zinc-blende CdTe [F-43m] by optB88-vdW → V/N 36.1 Å³ per atom [experimental value: volume 34.01 Å³/atom (diffraction)]
Ba2ZrTiO6 [P4mm], -2% biaxial strain in the (001) plane by rigid-ion Morse (force field) (remark: doubtful) → strain energy E_s 12.47 meV/atom, average of the two in-plane principal stresses (tension taken as positive) -7.575 GPa